First-principles data

Within r²SCAN+rVV10, Pb4I3Br5 [P3m1] is found to have a hull distance of 28 meV per atom, an E_coh per atom of 2.92 eV/atom, a mass per unit volume of 5.90 g/cm³ and an energy of formation including the spin-orbit interaction of -0.816 eV/atom.

K3WF7 [Cm] was studied in r²SCAN+U shifted to the HSE06 gap, where its RI at 589 nm (vibration direction 11° from a) equals 1.48, its refractive index (589 nm, 50° from c) equals 1.50 and its nb(589 nm) equals 1.50.

Within r²SCAN+U, Mg2VWO6 [P1] is found to have a magnetisation μ0M of 0.33 T.

Cu2CoO3 [Pmmn] was studied in r²SCAN+U, where its effective mass of electrons along the crystallographic a axis equals 1.6 m_e, its me* along b equals 5.5 m_e and its electron effective mass along c equals 48 m_e.

Within GW (G0W0@r²SCAN), NbS4 [C2/c] is found to have a calculated band-gap energy of 1.86 eV.

Within r2SCAN meta-GGA, CaLa2YRu [P4/mmm] is found to have a ρλ along the worst axis of 20.5 ×10⁻¹⁶ Ω m².

CrN [P-6m2] was studied in r2SCAN meta-GGA, where its compression modulus equals 229 GPa. In experiments on CrN (Pnma), the bulk modulus is 243 GPa (zero-pressure modulus from compression).

EuAl2CmO6 [Imm2] was studied in r2SCAN meta-GGA, where its Eu magnetic moment equals 6.05 μ_B and its site-projected magnetic moment of curium equals 6.38 μ_B.

Within r²SCAN+rVV10, Sn2TeAt2 [R-3m] is found to have a Vzz at the Sn nucleus of 0.41 ×10²¹ V/m², an asymmetry parameter of the electric field gradient at Sn of 0.00, a Vzz at the Te nucleus of 0.31 ×10²¹ V/m², an asymmetry parameter of the electric field gradient at Te of 0.00, a Vzz at the At nucleus of 13.2 ×10²¹ V/m² and an asymmetry parameter of the electric field gradient at At of 0.00.

Tl3YBi2Se6 [C2/m] was studied in r²SCAN+rVV10, where its average electron effective mass equals 0.25 m_e.

Within r²SCAN + SOC, KGdTe4 [P4/nbm] is found to have a m_orb(Gd) for M ∥ [110] of 0.022 μ_B and a m_orb(Gd) for M ∥ [1 −1 0] of 0.023 μ_B.

Within r²SCAN+rVV10, bismuth pentafluoride [C2/c] is found to have an average electron effective mass of 0.97 m_e.

Within r2SCAN meta-GGA, Bi2ZrO5 [Pnma] is found to have a band gap pressure coefficient of -29.7 meV/GPa, a calculated dE_g/d ln V of 3.01 eV, a calculated direct band gap deformation potential ∂Eg,dir/∂ln V of 3.01 eV and a bulk modulus (K) of 101 GPa.

Within r2SCAN meta-GGA, VMnRu2 [Fm-3m] is found to have a V magnetic moment of 0.44 μ_B and a Mn magnetic moment of 3.56 μ_B.

Within r²SCAN+rVV10, Cs2CaHgCl6 [Fm-3m] is found to have a Vzz at the Cs nucleus of 0.00 ×10²¹ V/m², a Vzz at the Ca nucleus of 0.00 ×10²¹ V/m², a Vzz at the Hg nucleus of 0.00 ×10²¹ V/m², a Vzz at the Cl nucleus of 9.46 ×10²¹ V/m², an asymmetry parameter of the electric field gradient at Cl of 0.00 and an absolute value of eQV_zz/h at the chlorine nucleus of 18.7 MHz.

Au2SiSb [R-3m] was studied in r2SCAN meta-GGA, where its Vzz at the Si nucleus equals 1.96 ×10²¹ V/m², its asymmetry parameter of the electric field gradient at Si equals 0.00, its Vzz at the Sb nucleus equals -3.55 ×10²¹ V/m², its asymmetry parameter of the electric field gradient at Sb equals 0.00, its absolute value of eQV_zz/h at the antimony nucleus equals 46.7 MHz and its frequency of the uppermost Sb NQR line equals 14.0 MHz.